DFT results

## Ba2Sr3Pd (Immm)
DFT (PBEsol) results
cell volume per atom: 47.4 Å3/atom

## cubic CaGeO3 perovskite (Pm-3m)
DFT (r2SCAN) results
cell volume per atom: 10.4 Å3/atom
lab value: CaGeO3 (Pnma): volume 10.32 Å³/atom (diffraction)

## LaCoInGaBi (Pmm2), 2 + 2 superlattice
hybrid DFT (HSE06) results
cell volume per atom: 24.0 Å3/atom

## GaInCdZnAg2 (Pm), SL with (m, n) = (2, 2)
DFT (r2SCAN) results
remark: doubtful: the cells may differ in a second way, such as a distortion that only some of them made, so their differences needn't come from the stated change
cell volume per atom: 18.8 Å3/atom

## FeMnMo2V4 (Pmm2)
DFT (PBEsol) results
cell volume per atom: 12.7 Å3/atom

## Er2SbSe (R-3m)
SevenNet-0 (machine-learned potential) results
cell volume per atom: 26.2 Å3/atom

## Li2Ni3Cu3 (R-3m), SL with (m, n) = (2, 2)
DFT (PBEsol) results
cell volume per atom: 10.9 Å3/atom

## CoW (Pmma)
DFT (PBEsol) results
cell volume per atom: 12.7 Å3/atom

## L12 SnPd3
PET-MAD-S 1.6 (machine-learned potential) results
cell volume per atom: 16.1 Å3/atom
lab value: volume 15.61 Å³/atom (diffraction)

## Pd2CaGeSi (I4mm)
hybrid DFT (HSE06) results
cell volume per atom: 18.1 Å3/atom

## Pb2SeS (R-3m), SL with (m, n) = (2, 2)
hybrid DFT (HSE06) results
cell volume per atom: 27.9 Å3/atom

## SnPbCdZnRb4 (Cm)
DFT (r2SCAN) results
cell volume per atom: 41.3 Å3/atom